DFT results

DFT-LDA predicts that ordered NbW0.5Mo0.5S4 (space group Pmm2) has a DOS within ~0.4 eV of EF of 0.381 states/eV per atom.

GGA-PBE predicts that half-Heusler GdPtBi has an a-axis lattice constant of 6.789 angstrom. In experiments on it, a = 6.684 Å (single crystal, powder X-ray diffraction).